Compound & Space group & Functional & Theoretical electronic band gap [eV] & experimental value \\
\hline
cubic Pb2ScNbO6 & Fm-3m & DD-RSH-CAM & 4.66 & Pb2ScNbO6 (alloy, Pm-3m): band gap 3.2 eV (optical absorption edge) \\
ordered FeCoPd$_2$As$_{1.5}$P$_{0.5}$ & Fmm2 & optB88-vdW & 0.00 & - \\